DFT-PBE gives CoNiSi4 (space group P4/mmm) a N(E) within ~0.2 eV of EF of 0.186 states/eV per atom.
PBE+D3(BJ) gives the neutral point defect V_Te (site 4 of 4) in ordered Mg0.4Zn0.6Se0.2Te0.8 (space group Cm) (30-atom simulation cell, with respect to the elemental phases) (remark: doubtful: it includes the strain energy of another functional's geometry) a formation energy of 3.41 eV.
DFT (r2SCAN) gives rutile GeO2(101) surface (space group P4_2/mnm) (9.7-Å-thick slab) a ⟨dNN⟩ of 1.814 Å, a z_max − z_min of the slab's atomic positions of 8.984 Å and a minimum distance between any two atoms of 1.756 Å.
Measurements on CrO4V (Cmcm) find an ordered moment of 2.1 μB (powder, for Cr, 4.2 K, low-resolution neutron diffraction). DFT-PBE predicts that orthorhombic CrO4V has a largest local magnetic moment (spin contribution) of 2.302 μ_B.